{"formula": "W3Mo3B2P2", "sg": "Amm2", "case": "(001) biaxial strain, ε = -1%", "xc": "DFT (PBEsol)", "mean atomic volume [Å^3/atom]": 12.5}
{"formula": "tantalum titanium carbide (Ta5TiC6)", "sg": "C2/m", "xc": "r2SCAN meta-GGA", "shortest Ti nearest-neighbour distance [Å]": 2.207, "first-shell Ti bond distance (max.) [Å]": 2.212}
{"formula": "Hf8Al2C3N3", "sg": "P-3m1", "xc": "DFT (PBEsol)", "formation energy per atom [eV atom⁻¹]": -1.35}
{"formula": "magnesium metasilicate", "sg": "R32", "experiment": "MgSiO3 (Pbca): volume = 10.39 Å³/atom (diffraction)", "xc": "rigid-ion Morse (force field)", "mean atomic volume [Å^3/atom]": 9.1}
{"formula": "SnSiO4", "sg": "C2221", "xc": "SevenNet-l3i5 (machine-learned potential)", "lowest zone-center optical phonon frequency (negative if imaginary) [1/cm]": 50.55}
{"formula": "BaSrHfSnO6", "sg": "P4/nmm", "xc": "SevenNet-0 (machine-learned potential)", "lowest zone-center optical phonon frequency (negative if imaginary) [1/cm]": -119.8}
{"formula": "Ni2Al5", "sg": "P63/mmc", "xc": "SevenNet-l3i5 (machine-learned potential)", "C44 [GPa]": 41.61, "Hill-averaged Poisson ratio": 0.353, "aggregate compressional wave velocity VP [km/s]": 6.224, "transverse sound velocity vt of the polycrystalline aggregate [km/s]": 2.970, "Debye temperature from elastic constants [K]": 410.6}
{"formula": "BiSbTe3", "sg": "P21/m", "case": "(001) biaxial strain, ε = -0.5%", "xc": "HSE03", "calculated Eg^dir [eV]": 0.393}